Formula, Space group, experiment, Theory, Remark, Formation energy [eV per atom]
MgCu₂PbTe₄ (magnesium copper lead telluride), "I4̄2m, tetragonal", -, r2SCAN, -, -0.34
AuSbO₄, "I4̄, tetragonal", -, HSE06, -, -0.56
ordered MgS₀.₂₅Se₀.₅Te₀.₂₅, "P4̄m2, tetragonal", -, WC, doubtful: it includes the strain energy of another functional's geometry, -1.17
SrMgCu2Ge2, P-3m1, -, SCAN, -, -0.41
LaCoNiB₂ (lanthanum cobalt nickel boride), "I4̄m2, tetragonal", -, SevenNet-0 (machine-learned potential), -, -0.52
K₃Na₂AgTe₃ (potassium sodium silver telluride), "Amm2, orthorhombic", -, BEEF-vdW, -, -0.87
Zr₂Ir₂BiSb (zirconium iridium bismuth antimonide), "P4̄m2, tetragonal", -, PBEsol, -, -0.81
stannite CoCu₂GeSe₄, -, -, SCAN+rVV10, doubtful: it includes the strain energy of another functional's geometry, -0.27
Ti4N2PAs, P-6m2, -, PBEsol, -, -1.51
Rb₂Ra₂S₃ (rubidium radium sulfide), "C2/m, monoclinic", -, PBEsol, -, -1.51
intermetallic VPt₂, "Cmcm, orthorhombic", VPt2 (Immm): formation enthalpy = -111.6 kJ/mol (direct synthesis calorimetry at 1473 K), SevenNet-0 (machine-learned potential), -, -0.56
La₂VNiO₆ (lanthanum vanadium nickel oxide), "R3̄, rhombohedral", -, HSE06, not the ground state, -2.95
ordered SnS₁.₂₅Te₀.₇₅, "P3m1, trigonal", -, PET-OMat-S (machine-learned potential), doubtful: it includes the strain energy of another functional's geometry, -0.21
ordered Mg₀.₂₅Cd₀.₅Hg₀.₂₅Te, "P3m1, trigonal", -, r2SCAN-L, -, -0.54
ordered Ga₀.₂₅Al₀.₇₅Sb₀.₇₅As₀.₂₅, "Pmm2, orthorhombic", -, r2SCAN+D4, -, -0.29
CaLiSeCl, "R3m, rhombohedral", -, RPA@r2SCAN, -, -1.90
Ba2SrNiO4, C2/c, -, SOGGA, -, -2.17
ordered ZnSe₀.₂Te₀.₈, "Imm2, orthorhombic", -, LAK, doubtful: it includes the strain energy of another functional's geometry, -0.65
K3WS4, I-43m, -, PET-MAD-S 1.6 (machine-learned potential), -, -1.16
MgCuAgSiSe4, I-4, -, BEEF-vdW, -, -0.51
BaSrSi4, Immm, -, HSE06, doubtful: it includes the strain energy of another functional's geometry, -0.30
Mg₃BAsO₃, "P6₃/mmc, hexagonal", -, SevenNet-l3i5 (machine-learned potential), -, -1.84
InGa₂Sb₃ (indium gallium antimonide), "C222, orthorhombic", -, HSE06, doubtful: it includes the strain energy of another functional's geometry, -0.23
TaRu₅Si₄ (tantalum ruthenium silicide), "P4/mmm, tetragonal", -, r2SCAN, -, -0.62
Ca₄Sr₂TeSeS₄, "C2, monoclinic", -, r2SCAN, -, -2.32
TaNbAsBi, "Pc, monoclinic", -, PET-OMAD-S (machine-learned potential), -, -0.05
intermetallic MoPt₄, "I4/m, tetragonal", -, PET-OMat-S (machine-learned potential), -, -0.30
intermetallic Au₄Al₃, "I4/mmm, tetragonal", -, BEEF-vdW, -, -0.29
Na₄ZnP₂ (sodium zinc phosphide), "R3̄m, rhombohedral", -, HSE06, -, -0.45
ordered Mg₀.₄Cd₀.₆Se, "Cm, monoclinic", -, PBEsol, -, -0.82
Sc3InGaN5, R3m, -, MS1, -, -1.11
NaLaHfO₄ (sodium lanthanum hafnium oxide), "P4/nmm, tetragonal", -, vdW-DF-cx, doubtful: it includes the strain energy of another functional's geometry, -3.24